DFT results

* C1 Si1 Ta2 (R-3m): PET-OMat-S (machine-learned potential) V/N 14 Å3/atom
* bct Sn (I4/mmm): PET-OMat-S (machine-learned potential) (remark: doubtful: it relaxed to a cell whose proportions differ from the given one's by over 8%) V/N 28 Å3/atom [measured: volume = 29.51 Å³/atom (diffraction)]
* Cl6 Nb1 Rb1, free-standing 2D crystal: PBEsol mean nearest-neighbor separation 2.491 Å, vertical distance between the top and bottom atoms 9.748 Å, lattice constant a 7.050 Å, average of the 8 shortest interatomic distances from the Rb site 3.496 Å
* CuAu-type MgIn, +1% biaxial strain in the (110) plane: revTPSS V/N 23 Å3/atom [measured: unstrained MgIn (P4/mmm): volume = 23.03 Å³/atom (diffraction)]
* Lu2Si2O7 (C2/m), on the lattice of In2Si2O7: PBE calculated lowest direct bandgap 4.846 eV [measured: unstrained Lu2Si2O7 (C2/m): optical gap = 7.15 eV (10 K, exciton peak in synchrotron VUV luminescence excitation)]
* Ca1 Cr2 O4 (Imma): PBEsol+U magnetic moment 0.0 Bohr magnetons per atom
* elpasolite Cs2NaYF6 (Fm-3m): vdW-DF-cx V/N 19 Å3/atom
* 2H-CuInO2 (P6_3/mmc), -0.8% biaxial strain in the (11-20) plane: PBEsol total energy per atom referenced to zero strain 1.628 meV per atom, mean in-plane stress (negative in compression) -2.189 GPa
* CuAu-ordered CuInS2: PBEsol (remark: doubtful) modulus of rigidity (Hill average) 25.84 GPa, polycrystalline Young's modulus (Hill) 69.56 GPa, elastic stiffness c11 122.5 GPa, elastic stiffness c12 40.79 GPa, elastic stiffness c13 64.08 GPa, elastic stiffness c33 95.05 GPa
* L10 AuCu (P4/mmm), -0.5% biaxial strain in the (001) plane: PBEsol lowest zone-centre optic mode frequency (negative when imaginary) 141.1 cm⁻¹
* SbFeO3 (P4mm): rSCAN (remark: not the ground state) magnetic moment 1.0 Bohr magnetons per atom
* Br3 Cs1 Sr1 (Pnma), +3% biaxial strain in the (001) plane, other dimensions held: PBE0@PBE calculated lowest direct bandgap 6.220 eV